formula & symmetry & case & observed & theory & result \\
\hline
NaCrO2 (sodium chromium oxide) & C2/m & -1.5% uniaxial strain along [001] & - & DFT-PBEsol & lattice constant a 5.066 Å; lattice constant b 2.985 Å; lattice constant c 5.509 Å; density 4.479 g/cm³; mean distance to the nearest neighbour 2.073 Å; shortest distance from Cr to its first shell of neighbours 1.999 Å \\
IrPdNi2Si4 (iridium palladium nickel silicide) & Pm & - & - & DFT-PBEsol & lattice constant a 5.257 Å; lattice constant b 3.401 Å; lattice constant c 5.897 Å; density 8.321 g/cm³; mean distance to the nearest neighbour 2.330 Å; β of the conventional cell 90.27 ° \\
Mg3ZnS2Se2 & I4/mmm & - & - & DFT-PBE & lattice constant a 5.327 Å; lattice constant c 10.73 Å; density 3.929 g/cm³; mean distance to the nearest neighbour 2.660 Å \\
TiYAl2O6 (titanium yttrium aluminum oxide) & P-3m1 & - & - & DFT-PBE & lattice constant a 3.311 Å; lattice constant c 11.65 Å; density 4.306 g/cm³; mean distance to the nearest neighbour 1.935 Å; shortest distance from Al to its first shell of neighbours 1.857 Å; longest distance from Al to its first shell of neighbours 1.911 Å \\
TeSO6 & I4/mmm & at 7.5 GPa & - & DFT-PBEsol & lattice constant a 4.973 Å; lattice constant c 14.21 Å; density 4.832 g/cm³; mean distance to the nearest neighbour 1.672 Å; mean distance from the Te site to its 6 nearest neighbours 1.896 Å \\
TaNbO5 (tantalum niobium oxide) & Pmn2_1 & +1.5% biaxial strain in the (010) plane & - & DFT-PBEsol & lattice constant a 3.891 Å; lattice constant b 3.872 Å; lattice constant c 13.15 Å; density 5.931 g/cm³; mean distance to the nearest neighbour 1.908 Å; shortest distance from Nb to its first shell of neighbours 1.821 Å \\
intermetallic LiAg & P3m1 & +1% uniaxial strain along [11-20] & unstrained LiAg (CsCl type, Pm-3m): density 5.99 g/cm³ & DFT-PBE & lattice constant a 2.913 Å; lattice constant c 9.455 Å; density 5.425 g/cm³; mean distance to the nearest neighbour 2.770 Å; shortest distance from Ag to its first shell of neighbours 2.769 Å; longest distance from Ag to its first shell of neighbours 2.994 Å \\
HfGeSi2O8 & Imm2 & -1% biaxial strain in the (001) plane & - & DFT-PBEsol & lattice constant a 6.105 Å; lattice constant b 6.331 Å; lattice constant c 5.842 Å; density 6.402 g/cm³; mean distance to the nearest neighbour 1.810 Å; shortest distance from Si to its first shell of neighbours 1.751 Å \\
Ta3VS10 (tantalum vanadium sulfide) & P4mm & at 1 GPa & - & DFT-PBE & lattice constant a 6.400 Å; lattice constant c 11.16 Å; density 3.321 g/cm³; mean distance to the nearest neighbour 2.279 Å; shortest distance from Ta to its first shell of neighbours 2.223 Å; longest distance from Ta to its first shell of neighbours 2.353 Å \\
CrNi3 & R-3m & - & - & DFT-PBE & lattice constant a 2.491 Å; lattice constant c 24.60 Å; density 8.599 g/cm³; mean distance to the nearest neighbour 2.491 Å \\
MoHf3N4 (molybdenum hafnium nitride) & R-3m & at 1.5 GPa & - & DFT (r2SCAN) & lattice constant a 3.185 Å; lattice constant c 30.54 Å; density 12.77 g/cm³; mean distance to the nearest neighbour 2.223 Å; mean distance from the Mo site to its 6 nearest neighbours 2.227 Å \\
Ce2TiAlO6 & P4/mmm & - & - & DFT-PBEsol & lattice constant a 5.402 Å; lattice constant c 3.840 Å; density 6.685 g/cm³; mean distance to the nearest neighbour 2.048 Å \\
MnPtSb & F-43m & - & a = 6.201 Å (C1b, slowly cooled from 850 C, ordered), density 10.38 g/cm³ (C1b, slowly cooled from 850 C, ordered) & DFT-PBEsol & lattice constant a 6.141 Å; density 10.66 g/cm³; mean distance to the nearest neighbour 2.659 Å \\
InGa2AlSb4 (indium gallium aluminum antimonide) & R3m & - & - & DFT (r2SCAN) & lattice constant a 4.420 Å; lattice constant c 43.34 Å; density 5.220 g/cm³; mean distance to the nearest neighbour 2.679 Å; shortest distance from Ga to its first shell of neighbours 2.650 Å; longest distance from Ga to its first shell of neighbours 2.692 Å \\
Ti & P6/mmm & - & a = 4.62, c = 2.829 Å (300 K, X-ray diffraction); Ti (α, hcp, P63/mmc): density 4.506 g/cm³ (293 K) & DFT-PBEsol & lattice constant a 4.507 Å; lattice constant c 2.796 Å; density 4.850 g/cm³; mean distance to the nearest neighbour 2.666 Å \\
ZrN (zirconium nitride) & P6_3/mmc & -0.8% biaxial strain in the (0001) plane & unstrained ZrN (cubic, Fm-3m): density 7.35 g/cm³ (theoretical density) & DFT-PBEsol & lattice constant a 3.140 Å; lattice constant c 5.462 Å; density 7.494 g/cm³; mean distance to the nearest neighbour 2.270 Å; shortest distance from Zr to its first shell of neighbours 2.270 Å; longest distance from Zr to its first shell of neighbours 2.270 Å \\
MgLa2TiO6 & P21/c & +1.5% biaxial strain in the (001) plane & MgLa2TiO6 (P21/c): a = 5.564 Å (powder XRD, on the paper's own axes) & DFT-PBE & lattice constant a 5.663 Å; lattice constant b 5.737 Å; lattice constant c 9.657 Å; density 5.823 g/cm³; mean distance to the nearest neighbour 2.083 Å; shortest distance from Ti to its first shell of neighbours 1.971 Å \\
MoS3 (molybdenum sulfide) & - & nanosheet & - & DFT-PBEsol & lattice constant a 4.448 Å; lattice constant b 7.551 Å; mean distance to the nearest neighbour 2.189 Å; height between the outermost atoms 6.146 Å; shortest distance from S to its first shell of neighbours 2.096 Å; longest distance from S to its first shell of neighbours 2.467 Å \\
Sn2ZrTiO6 (tin zirconium titanium oxide) & P4/mmm & at 8 GPa & - & DFT-PBEsol & lattice constant a 3.984 Å; lattice constant c 7.885 Å; density 6.271 g/cm³; mean distance to the nearest neighbour 2.103 Å; shortest distance from Ti to its first shell of neighbours 1.873 Å; longest distance from Ti to its first shell of neighbours 1.992 Å \\
InAl3O6 & R3 & - & - & DFT-PBEsol & lattice constant a 4.965 Å; lattice constant c 13.32 Å; density 5.111 g/cm³; mean distance to the nearest neighbour 1.898 Å \\
α-quartz SiO2 & P3221 & -3% biaxial strain in the (0001) plane & unstrained SiO2 (α-quartz, P3221): a = 4.914, c = 5.405 Å; unstrained SiO2 (β-quartz (low-temperature, trigonal), P3121): density 2.65 g/cm³ (298 K) & DFT-PBEsol & lattice constant a 4.810 Å; lattice constant c 5.486 Å; density 2.723 g/cm³; mean distance to the nearest neighbour 1.619 Å; shortest distance from O to its first shell of neighbours 1.619 Å; longest distance from O to its first shell of neighbours 1.625 Å \\
ordered In0.5Al0.5 & R-3m & - & - & DFT-PBE & lattice constant a 3.194 Å; lattice constant c 14.98 Å; density 5.338 g/cm³; mean distance to the nearest neighbour 3.104 Å \\
orthorhombic Ag3Sn & - & -1.6% uniaxial strain along [001] & Ag3Sn (Pmmn): a = 2.99, c = 4.81 Å (on the paper's own axes); unstrained Ag3Sn (Cu3Ti type (oP8), Pmmn): density 9.93 g/cm³ & DFT-PBE & lattice constant a 4.906 Å; lattice constant b 6.148 Å; lattice constant c 5.136 Å; density 9.484 g/cm³; mean distance to the nearest neighbour 2.958 Å; shortest distance from Sn to its first shell of neighbours 2.969 Å \\
GeSi2O6 & C222 & - & - & DFT-PBEsol & lattice constant a 5.132 Å; lattice constant b 9.031 Å; lattice constant c 5.657 Å; density 2.847 g/cm³; mean distance to the nearest neighbour 1.627 Å \\
SnMoS3Se & P3m1 & - & - & rev-vdW-DF2 & lattice constant a 3.502 Å; lattice constant c 11.91 Å; density 5.119 g/cm³; mean distance to the nearest neighbour 2.523 Å \\
Ru3NiSi3 (ruthenium nickel silicide) & Pnma & - & - & DFT-PBE & lattice constant a 5.057 Å; lattice constant b 4.084 Å; lattice constant c 16.88 Å \\
Pt3NiTe4 (platinum nickel telluride) & R3m & - & - & rev-vdW-DF2 & lattice constant a 3.945 Å; lattice constant c 39.80 Å; density 10.72 g/cm³; mean distance to the nearest neighbour 2.590 Å; shortest distance from Ni to its first shell of neighbours 2.509 Å; longest distance from Ni to its first shell of neighbours 2.608 Å \\
Cs2PtC2 & P-3m1 & +1.5% uniaxial strain along [0001] & unstrained Cs2PtC2 (P-3m1): a = 5.63, c = 5.229 Å (diffraction) & DFT-PBEsol & lattice constant a 5.583 Å; lattice constant c 5.276 Å; density 5.654 g/cm³; mean distance to the nearest neighbour 2.222 Å; shortest distance from Cs to its first shell of neighbours 3.276 Å; longest distance from Cs to its first shell of neighbours 3.723 Å \\
Zr2As3Se & P4mm & - & - & DFT-PBE & lattice constant a 3.814 Å; lattice constant c 8.131 Å; density 6.827 g/cm³; mean distance to the nearest neighbour 2.799 Å \\
Sc5AlN6 (scandium aluminum nitride) & C2/m & +1% uniaxial strain along [100] & - & DFT-PBE & lattice constant a 10.04 Å; lattice constant b 4.470 Å; lattice constant c 6.294 Å; density 4.167 g/cm³; mean distance to the nearest neighbour 2.193 Å; shortest distance from Sc to its first shell of neighbours 2.203 Å \\
PdNi2 & Immm & -1% biaxial strain in the (010) plane & - & DFT-PBEsol & lattice constant a 2.579 Å; lattice constant b 3.572 Å; lattice constant c 7.699 Å; density 10.48 g/cm³; mean distance to the nearest neighbour 2.516 Å; shortest distance from Pd to its first shell of neighbours 2.527 Å \\
half-Heusler LiInSn & - & - & a = 6.676 Å (diffraction) & DFT-PBE & lattice constant a 6.778 Å; density 5.128 g/cm³; mean distance to the nearest neighbour 2.935 Å \\